Simulation summary

| Compound | Space group | System | expt. | Functional | Remark | Result |
|---|---|---|---|---|---|---|
| Li2OsCl6 | R-3 | sheet, 2 layers | - | LDA | - | computed band gap 0.00 eV |
| La3Pt2NiIn3 | P31m | neutral native indium interstitial, periodic cell with 27 atoms | - | SOGGA | doubtful: the average over energy may be far from the value at the Fermi level itself, and can even change the other way | density of states within about 0.4 eV of the Fermi level 0.582 states/eV per atom |
| Rb3RhCl5F | Cm | - | - | rev-vdW-DF2 | doubtful: it includes the strain energy of another functional's geometry | energy of mixing from Rb3RhCl6 and Rb3RhF6 in the P-3m1 structure 5.871 meV/atom |
| Na4CdAs2 | R-3m | arsenic-site tin, on 1 of 14 sublattice sites | - | r2SCAN | - | net spin moment of the cell 1 μB; largest spin moment on one atom 0.145 μB |
| Hg2OCl | C2/c | neutral mercury vacancy (5-fold site), 32-atom simulation cell, with respect to the elemental phases | - | LDA | doubtful: it includes the strain energy of another functional's geometry | formation energy 2.95 eV |
| Ti5Cu2Al3 | P-1 | neutral copper antisite on the titanium site (next to 8 Al and 4 Ti), 30-atom simulation cell, with respect to the elemental phases | - | BEEF-vdW | doubtful: it includes the strain energy of another functional's geometry | formation energy 0.66 eV |
| Mg2YPd4Al(11-20) surface | R-3m | 9.0 Å thick layer | - | PBEsol | - | surface energy 1.20 J/m² |
| Na5Cl4Br(010) surface | C2/m | 6.0 Å thick layer | - | PBEsol | - | surface energy 0.35 J/m² |
| Bi5SbS2Te7 | Cm | two-dimensional crystal, 2 layers thick | - | HISS | - | computed band gap 1.25 eV |
| CaZnTeO5 | C2/c | neutral zinc vacancy, periodic cell with 32 atoms | - | r2SCAN | - | net spin moment of the cell 2 μB; largest spin moment on one atom 0.348 μB |
| cubic barium zirconate | Pm-3m | oxygen-site arsenic, on 1 of 24 sublattice sites | undoped BaZrO3 (Pm-3m): band gap 5.02 eV (powder, diffuse reflectance) | PBEsol0 | doubtful | computed widest gap near the Fermi level 1.864 eV |
| NbV5CoRh | Pmm2 | - | - | PET-OMat-S (machine-learned potential) | - | shear modulus (Hill average) 89.80 GPa; Young's modulus (Hill average) 234.8 GPa; highest zone-centre vibration of the computed cell 350.7 cm⁻¹; energy of mixing from Nb6CoRh and V6CoRh in the Pm-3 structure 42.13 meV/atom; Poisson's ratio (Hill average) 0.307; longitudinal speed of sound in a polycrystal 6.487 km/s |
| BaHAt(100) surface | P4/nmm | 9.4 Å thick layer | - | PET-MAD-S 1.6 (machine-learned potential) | - | surface energy 0.34 J/m² |
| Ba2LaTi3O9 | P2/m | titanium-site niobium (site 2 of 2), on 1 of 6 sublattice sites | - | HSE06 | - | substitution energy 2.02 eV |
| Sr3Sn4Sb | I4/mcm | neutral antimony antisite on the tin site, 32-atom simulation cell, with respect to the elemental phases | - | PBEsol | - | formation energy -0.27 eV |
| CsTlBr2 | R-3m | bromine-site sulfur, on 1 of 14 sublattice sites | - | r2SCAN | - | net spin moment of the cell 1 μB; largest spin moment on one atom 0.512 μB |
| K2CdSnS4(100) surface | I-4 | 18.1 Å thick layer | - | PBEsol | - | ionization energy 5.88 eV |
| gamma2-Mn5Al8 | R3m | - | - | PBEsol | - | density of states within about 0.4 eV of the Fermi level 0.689 states/eV per atom; spin polarisation near the Fermi level -9.83 %; largest spin moment on one atom 0.862 μB |
| LaYNiCu(010) surface | Amm2 | 11.3 Å thick layer | - | PBEsol | - | work function 3.21 eV |
| CsAlTe3 | P21/c | neutral native tellurium interstitial, periodic cell with 40 atoms | - | r2SCAN | - | computed widest gap near the Fermi level 1.407 eV; computed gap between filled and empty levels 1.407 eV |
| Ti3GeO8 | P-4m2 | - | - | r²SCAN+D3(BJ)-ATM | - | computed widest gap near the Fermi level 2.406 eV; computed gap between filled and empty levels 2.406 eV |
| MoPt6Ni5 | Cmmm | platinum-site iron (next to 2 Mo, 6 Ni and 4 Pt), on 1 of 18 sublattice sites | - | BEEF-vdW | doubtful: it includes the strain energy of another functional's geometry | substitution energy 0.04 eV |
| K2Cd2SSe2 | C2/m | - | - | r2SCAN | - | volume 29.8 Å³ per atom |
| NbMo3Se7Te | P1 | molybdenum-site scandium (next to 5 Se and 1 Te), on 1 of 6 sublattice sites | - | HSE06+D3(BJ) | doubtful: it includes the strain energy of another functional's geometry | substitution energy 0.01 eV |
| InAl3As2Sb2(11-20) surface | P3m1 | 10.6 Å thick layer | - | LDA | - | electron affinity 4.15 eV |
| AuSbTe | C2/c | - | - | HSE12 | - | computed smallest direct gap 0.981 eV |
| NaLiO2(11-20) surface | P63/mmc | 6.6 Å thick layer | - | HISS | - | computed band gap 4.61 eV |
| Al3PSb2 | Pm | antimony-site arsenic (site 4 of 4), on 1 of 16 sublattice sites | - | r2SCAN | - | lattice constant a 7.249 Å; lattice constant b 4.183 Å; lattice constant c 10.24 Å; mean distance from the doped site to its 4 nearest neighbours 2.507 Å; change in volume per atom -1.010 % |
| V3Ni5 | Pbam | vanadium-site iron (next to 8 Ni and 4 V), on 1 of 12 sublattice sites | - | r2SCAN | doubtful: the average over energy may be far from the value at the Fermi level itself, and can even change the other way | density of states within about 0.4 eV of the Fermi level 0.946 states/eV per atom |
| Pb4SnSe2Te3(010) surface | Cm | 6.7 Å thick layer | - | HSE06 | - | electron affinity 3.89 eV |
| Na2NiVF7 | Imma | neutral nickel vacancy, periodic cell with 44 atoms | - | r2SCAN | not the ground state | mean outward shift of the defect site's first shell of neighbours 0.127 Å; largest shift of a host atom 0.753 Å |
| ScNbCo2(110) surface | P4/mmm | 6.4 Å thick layer | - | PBEsol | - | mean distance to the nearest neighbour 2.520 Å; distance between the film's outermost nuclei 4.672 Å; shortest distance between two atoms 2.390 Å |